At the PBEsol level, antifluorite Na2Se (Fm-3m) (at 3 GPa) (remark: without LO-TO splitting) shows a top optical phonon of 197 cm-1.

At the PBEsol level, TaRhAl2 (P4/mmm) (remark: without LO-TO splitting) shows a top optical phonon of 362 cm-1.

Experiment gives CsBr (Pm-3m) a highest zone-centre phonon of 76.39 cm⁻¹ (measured phonon dispersion). At the PBE level, CsCl-type cesium bromide (Pm-3m) (remark: without LO-TO splitting) shows a top optical phonon of 55 cm-1.

According to revPBE, HfIr3 (Pm-3m) (remark: without LO-TO splitting) has a top optical phonon of 174 cm-1.

At the PBEsol level, NbTa2C3 (P-3m1) (remark: without LO-TO splitting) shows a top optical phonon of 672 cm-1.

At the PBEsol level, D022 niobium trialuminide (remark: without LO-TO splitting) shows a top optical phonon of 361 cm-1.

At the PET-OMAD-S (machine-learned potential) level, AlB2-type yttrium diboride (remark: without LO-TO splitting) shows a top optical phonon of 620 cm-1.

According to PBEsol, AlB2-type scandium diboride (remark: without LO-TO splitting) has a top optical phonon of 762 cm-1.

According to PBEsol, cubic Cs2NaSbCl6 (remark: without LO-TO splitting) has a top optical phonon of 275 cm-1.

At the PBEsol level, YTiSn (P4/nmm) (remark: without LO-TO splitting) shows a top optical phonon of 229 cm-1.

According to r²SCAN, HfTiN (Pmn21) (remark: without LO-TO splitting) has a top optical phonon of 585 cm-1.

At the AM05 level, B2 CuY (remark: without LO-TO splitting) shows a top optical phonon of 147 cm-1.

Experiment gives ZnO (P63mc) a highest zone-centre phonon of 551.7 cm⁻¹ (single crystal, 10 K, inelastic neutron scattering). According to PBEsol, zinc-blende ZnO (remark: without LO-TO splitting) has a top optical phonon of 385 cm-1.

According to WC, MgZn2Se3 (I-4m2) (remark: without LO-TO splitting) has a top optical phonon of 328 cm-1.

When unstrained AlP (zincblende, F-43m) is measured, the zone-centre TO phonon is 439.4 cm⁻¹ (single crystal). According to PET-OMAD-S (machine-learned potential), zinc-blende aluminum phosphide ((110) in-plane biaxial strain of +1.6%, no out-of-plane cell relaxation) (remark: without LO-TO splitting) has a top optical phonon of 416 cm-1.

According to PBEsol, ordered IrGe0.5Si0.5 (Fm-3m) (remark: without LO-TO splitting) has a top optical phonon of 248 cm-1.